cubic zinc monoselenide, Ga_Zn center, sublattice concentration 1/16
functional: PBEsol
length of lattice vector a: 5.666 Å
avg. dopant–NN distance (4 neighbors): 2.554 Å
lattice volume change on a per-atom basis: 1.533 %

AgO in I41/a, neutral O vacancy, 32-atom cell
functional: PBEsol
mean outward displacement of first-shell atoms from the defect site: -0.224 Å
greatest distance moved by any host atom: 0.332 Å

LaLuY2N3F3 in Pm
functional: PET-MAD-S 1.6 (machine-learned potential)
E_form: -2.8 eV atom⁻¹

xenotime YPO4 in I41/amd, (110) surface, 7.3 Å film
functional: PBEsol
conduction band minimum below the vacuum level: 2.6 eV

HgCdBr4 in P-4m2, tetragonal, Ag_Cd center, 1-in-4 doping, with +2% equibiaxial strain parallel to (001)
functional: PBE
remark: doubtful: the moment doesn't fit the electron count, so bands are partly filled on this k-mesh
net spin magnetic moment per cell: 0.879 μ_B
largest on-site spin moment: 0.156 μ_B

HfSiC2 in P3m1, trigonal
functional: PET-OMAD-S (machine-learned potential)
arithmetic mean of the Voigt and Reuss shear moduli: 53.88 GPa
VRH Young's modulus: 145.9 GPa
elastic stiffness constant C11: 272.5 GPa
elastic stiffness constant C12: 107.0 GPa
elastic stiffness constant C13: 123.0 GPa
elastic stiffness constant C33: 245.4 GPa

InTe (indium(II) telluride) in P-6m2, hexagonal, 2D sheet, 3L
functional: HSE06+D3(BJ)
calculated minimum direct band gap: 1.372 eV
experimental value: InTe (P63/mmc): band gap 1.8 eV (film, 2 layers, scanning tunnelling spectroscopy)

YSc2In2N5 in C2/m, (100) surface, 14.0 Å film
functional: SevenNet-l3i5+D3(BJ) (machine-learned potential)
E_surf: 2.1 J/m2

AlGaSeS2 in Cm, monoclinic
functional: PET-OMAD-S (machine-learned potential)
E_form: -0.8 eV atom⁻¹

wurtzite boron monophosphide
functional: HSEsol
calculated band gap Eg: 1.7 eV
experimental value: BP (F-43m): band gap 2.0 eV (300 K)

Ga3AsN2 in Cmc21, orthorhombic, Ga_i[0] center, relative to the pure elements, supercell of 36 atoms
functional: WC
remark: doubtful: it includes the strain energy of another functional's geometry
E_f: 5.5 eV

AgTi in P4/nmm, tetragonal, (100) slab, 4.3-Å-thick slab
functional: LDA
E_surf: 2.0 J/m2

NaCl-type cerium monosulfide, (110) slab, 7.9-Å-thick slab
functional: PBEsol
E_surf: 1.4 J/m2

Ge2SiC in Pmn21, orthorhombic, H_i[0] center, relative to the pure elements, supercell of 32 atoms
functional: LDA
remark: doubtful: it includes the strain energy of another functional's geometry
E_f: 0.1 eV

LiNbO3-type ZnGeO3 in R3c
functional: PBEsol
atomic volume: 10 Å3/atom

GaInSbAs in R3m, rhombohedral, (11-20) slab, 8.8-Å-thick slab
functional: r2SCAN
calculated minimum direct band gap: 1.063 eV

Mo3NbS8 in P-6m2, hexagonal, H_i[0] center, 36-atom supercell
functional: PBE+D3(BJ)
electronic DOS in a window of about ±0.4 eV centered on the Fermi energy: 0.303 states/eV per atom

FeSe in P63/mmc, (11-20) surface, 3.7 Å film
functional: MACE-MPA-0 (machine-learned potential)
E_surf: 0.1 J/m2

Si5C3 in P-43m, cubic
functional: PET-OMat-S (machine-learned potential)
atomic volume: 13 Å3/atom

AlInSc3N5 in Imm2, orthorhombic, (010) slab, 6.7-Å-thick slab
functional: PBEsol
conduction band minimum below the vacuum level: 3.2 eV

Ti in Fm-3m
functional: WC
electronic DOS in a window of about ±0.2 eV centered on the Fermi energy: 1.652 states/eV per atom
Fermi-surface average of vF: 3.561 10⁵ m/s

AgLiNa3Cl3Br2 in Imm2, orthorhombic, (100) slab, 7.9-Å-thick slab
functional: PBE+D3(BJ)
conduction band minimum below the vacuum level: 3.1 eV

Cd2Al4Se7S in R3m
functional: LDA
E_form: -0.8 eV atom⁻¹

chalcopyrite copper aluminium disulphide
functional: PBEsol
calculated band gap Eg: 1.5 eV
experimental value: band gap 3.5 eV (optical absorption and thermoreflectance)